Calculated properties

[LDA] SnB2Se4 [I422]: volume = 20 Å³ per atom
[r2SCAN+rVV10] ZrAuGa intermetallic [F-43m]: mean electron mass = 0.43 electron masses
[PBEsol] In2Al2PSb3 [P3m1] (remark: doubtful: two programs disagree under PBEsol): lattice thermal conductivity across the c axis at 300 K = 6.531 W/(m K), lattice thermal conductivity along the c axis at 300 K = 3.198 W/(m K)
[r2SCAN] V2NAs [P63/mmc]: theoretical band gap = 0.0 eV
[Stillinger-Weber (force field)] CdHg2ZnTeS3 [Amm2], +6.75% shear strain between [010] and [001]: energy relative to the unstrained cell = 12.00 meV/atom, shear stress = 2.177 GPa
[BEEF-vdW] Si3GeO8 [Pmmm]: theoretical smallest direct gap = 3.688 eV
[r2SCAN] Ti4MgC2P [P-6m2]: resistivity from phonons at 300 K (in the basal plane) = 22.36 μΩ cm, resistivity from phonons at 300 K (along c) = 128.1 μΩ cm, electron-phonon coupling constant λ = 0.383, electrons' mean free path at 300 K = 4.771 nm
[PBEsol] KN3 [R-3m] (remark: without LO-TO splitting): top optical phonon = 2133 cm⁻¹ [lab value: KN3 (I4/mcm): highest zone-centre phonon = 2030 cm⁻¹ (powder, IR spectroscopy)]
[optB88-vdW] Al5N2As3 [I-4m2]: volume = 17 Å³ per atom
[PET-OMAD-S (machine-learned potential)] monoclinic AlNbO4: volume = 12 Å³ per atom
[PBEsol] MgGa2SiN4 [I-42m] (remark: without LO-TO splitting): top optical phonon = 791 cm⁻¹
[r2SCAN] Pb3GeO [Imma]: lowest optical phonon at the zone centre (negative if imaginary) = -157.7 cm⁻¹
[r2SCAN+D3(BJ)] potassium yttrium lutetium fluoride KYLuF7 [Amm2]: mean electronic relative permittivity = 2.096, long-wavelength refractive index (mean over directions) = 1.448
[MACE-MPA-0 (machine-learned potential)] tetragonal scheelite BiVO4 [I41/a], -1% biaxial strain in the (001) plane: volume = 13 Å³ per atom [lab value: unstrained BiVO4 (Pbcn): volume = 13.51 Å³/atom (diffraction)]
[PBEsol] lanthanum yttrium sulfide LaYS2 [R3m]: elastic Debye temperature = 358.7 K
[AM05] Pd2CuGa [P4/mmm]: density of states within about 0.2 eV of the Fermi level = 0.182 states/eV per atom, mean Fermi velocity = 6.201 10⁵ m/s